DFT-HSE06 run on Ga5InAs6 (No. 156) finished: computed smallest direct gap = 0.837 eV, hole mass (harmonic mean over directions) = 0.162 m_e
r2SCANh run on Hg3CdSe3Te (No. 8) finished: volume = 30.6 Å³ per atom
DFT-PBEsol run on ZnCdMgTe3 (No. 44) (remark: without LO-TO splitting) finished: top optical phonon = 274 cm⁻¹
CAM-B3LYP run on ordered In0.8Ga0.2N (No. 166) finished: volume = 11.8 Å³ per atom
vdW-DF3-opt1 run on SnGe2Si3N8 (No. 166) finished: volume = 9.7 Å³ per atom
DFT-PBEsol run on Al5NAs4 (No. 160) finished: lowest optical phonon at the zone centre (negative if imaginary) = 47.68 cm⁻¹
MACE-MPA-0+D3(BJ) (machine-learned potential) run on Lu2SSeH2 (No. 164) finished: volume = 14.6 Å³ per atom
DFT-r2SCAN run on Au2ZnSnSTe3 (Cm) finished: energy of formation = -0.20 eV per atom
r2SCAN+SOC run on MgYSiGe2 (P3m1) finished: density of states within about 0.2 eV of the Fermi level = 0.288 states/eV per atom
DFT-r2SCAN run on ZnCa2Sr (No. 99) finished: resistivity from phonons at 300 K (along c) = 19.52 μΩ cm, electrons' mean free path at 300 K = 8.488 nm
DFT-r2SCAN run on HgBa2O2Br2 (No. 12), +1.2% uniaxial strain parallel to [001] (remark: without LO-TO splitting) finished: top optical phonon = 584 cm⁻¹
PET-MAD-S 1.6 (machine-learned potential) run on ZrTiZnGa (I-4m2) finished: lowest optical phonon at the zone centre (negative if imaginary) = 142.0 cm⁻¹
DFT-PBEsol run on In3Ga2AsSb4 (R3m), -1.5% uniaxial strain along [0001] finished: energy relative to the unstrained cell = 1.721 meV/atom, uniaxial stress, positive in tension = -1.178 GPa
DFT-HSE06 run on AuNbZr2N (No. 123) finished: computed band gap = 0.00 eV
DFT (LDA) run on Cu2Ti (No. 191) finished: energy of formation = -0.14 eV per atom
DFT-HSE06 run on α-Sn (No. 227), biaxially strained by -1% in the (110) plane (remark: without LO-TO splitting) finished: top optical phonon = 199 cm⁻¹ [experimental value: Sn (diamond cubic (alpha-Sn), Fd-3m): highest zone-centre phonon 198 cm⁻¹ (film, 300 K, Raman spectroscopy)]
DFT (LDA) run on SnHf3O8 (No. 215) finished: computed smallest direct gap = 3.989 eV
GW (G0W0@HSE06) run on BaZrF6 (Cmme), +3% biaxial strain in the (001) plane finished: computed band gap = 10.91 eV
PET-OMAD-S (machine-learned potential) run on LiTiHf (No. 129) finished: elastic constant C44 = 27.36 GPa, Poisson's ratio (Hill average) = 0.324, longitudinal speed of sound in a polycrystal = 3.148 km/s, transverse speed of sound in a polycrystal = 1.606 km/s, elastic Debye temperature = 202.1 K
HISS run on AlAgO2 (No. 122) finished: lowest optical phonon at the zone centre (negative if imaginary) = 70.33 cm⁻¹
PET-MAD-S 1.6 (machine-learned potential) run on ScPt2Ga (I4/mmm) finished: bulk modulus = 149 GPa
DFT-r2SCAN run on Mg6Cu2Pd (P-3m1) finished: energy of formation = -0.16 eV per atom
DFT-HSE06 run on GaPtCa2N (No. 123) (remark: without LO-TO splitting) finished: top optical phonon = 625 cm⁻¹
DFT (LDA) run on InLu2Se (No. 166) finished: density of states within about 0.2 eV of the Fermi level = 0.459 states/eV per atom, mean Fermi velocity = 5.096 10⁵ m/s